First-principles data

Q: What does optB88-vdW give for FeSi-type ruthenium monosilicide?
A: The calculated band gap E_g is 0.23 eV.
In the lab, it shows a band gap of 0.31 eV (activated resistivity).

Q: What does GGA-PBEsol give for Ti3W3Al2 in R32?
A: The min. optical phonon freq. at Γ (imag. as negative) is 70.53 1/cm.

Task: estimate the MACE-MPA-0 (machine-learned potential) result for B2 YZn in Pm-3m (-3% uniaxial strain along [001]).
Answer: min. optical phonon freq. at Γ (imag. as negative) 132.4 1/cm

Task: estimate the GGA-PBEsol result for ScInN2 in P-4m2.
Answer: hole eff. mass (directional harmonic avg.) 1.104 m₀, polycrystalline shear modulus in the Voigt-Reuss-Hill approximation 44.05 GPa, E_VRH 119.7 GPa, C11 232.6 GPa and C12 76.53 GPa